{"formula": "tetragonal Gd2FeGa7", "sg": "#99", "xc": "PBE+U", "max. atomic spin moment ms [μB]": 6.940}
{"formula": "Sr2FeO3Cl", "sg": "P4/nmm", "xc": "PBEsol", "max. atomic spin moment ms [μB]": 3.495, "measured": "ordered moment = 3.93 μB (for Fe, at 4 K, by neutron diffraction, on a powder)"}
{"formula": "monoclinic La2MnSnO6", "sg": "#12", "xc": "PBEsol", "max. atomic spin moment ms [μB]": 3.967}
{"formula": "monoclinic AgFeMo2O8", "sg": "#13", "xc": "r2SCAN", "max. atomic spin moment ms [μB]": 4.100}
{"formula": "monoclinic NaLi2MnF6", "sg": "#14", "xc": "r2SCAN", "max. atomic spin moment ms [μB]": 3.750}
{"formula": "FeOCl", "sg": "P2/c", "xc": "LDA", "max. atomic spin moment ms [μB]": 3.698}
{"formula": "monoclinic Sb2Ti2V2O11", "sg": "#12", "xc": "PBE+U", "max. atomic spin moment ms [μB]": 1.140}
{"formula": "triclinic Rb2V2Al2O7", "sg": "#1", "xc": "PBE+U", "max. atomic spin moment ms [μB]": 1.840}
{"formula": "MnTiO3-II", "case": "at 4 GPa", "xc": "BLYP", "max. atomic spin moment ms [μB]": 4.232, "measured": "MnTiO3 (R3c) at ambient pressure: ordered moment = 3.9 μB (for Mn, 2 K, neutron diffraction)"}
{"formula": "hexagonal Rb3MnNi2F9", "sg": "#194", "xc": "PBE+U", "max. atomic spin moment ms [μB]": 4.650}
{"formula": "Sr2VO3F", "sg": "P4/nmm", "xc": "PBE+U", "max. atomic spin moment ms [μB]": 1.860}
{"formula": "AgMnF3", "sg": "R-3", "xc": "r2SCAN", "max. atomic spin moment ms [μB]": 4.610}
{"formula": "tetragonal VHfCN", "sg": "#123", "xc": "r2SCAN", "remark": "doubtful", "max. atomic spin moment ms [μB]": 1.535}
{"formula": "Fe3SO6", "sg": "R3", "case": "at 5 GPa", "xc": "HSEsol", "max. atomic spin moment ms [μB]": 4.038}
{"formula": "triclinic MgLa2CrO6", "sg": "#2", "xc": "PBE+U", "max. atomic spin moment ms [μB]": 2.040}
{"formula": "tetragonal Cs2MnV4O13", "sg": "#107", "xc": "PBE+U", "max. atomic spin moment ms [μB]": 2.710}
{"formula": "Mo3Mn3B4", "sg": "Pm", "xc": "PBE", "max. atomic spin moment ms [μB]": 1.890}
{"formula": "tetragonal La2FeAlO6", "sg": "#123", "xc": "PBE+U", "remark": "doubtful", "max. atomic spin moment ms [μB]": 4.172}
{"formula": "La4NiOS6", "sg": "P63mc", "xc": "LDA", "max. atomic spin moment ms [μB]": 1.138}
{"formula": "double perovskite Ba2ZnOsO6", "case": "at 3 GPa", "xc": "HSEsol", "max. atomic spin moment ms [μB]": 0.924}
{"formula": "rhombohedral Sr2NiB6O12", "sg": "#148", "xc": "r2SCAN", "max. atomic spin moment ms [μB]": 1.720}
{"formula": "tetragonal EuRh2As2", "sg": "#139", "case": "on the lattice of EuFe2As2", "xc": "PBE", "max. atomic spin moment ms [μB]": 6.460}
{"formula": "monoclinic K2VTa6O18", "sg": "#12", "xc": "PBE+U", "max. atomic spin moment ms [μB]": 0.980}
{"formula": "Li2VSe2", "sg": "P-4m2", "case": "spins alternating (100) planes", "xc": "HSE06", "max. atomic spin moment ms [μB]": 2.469}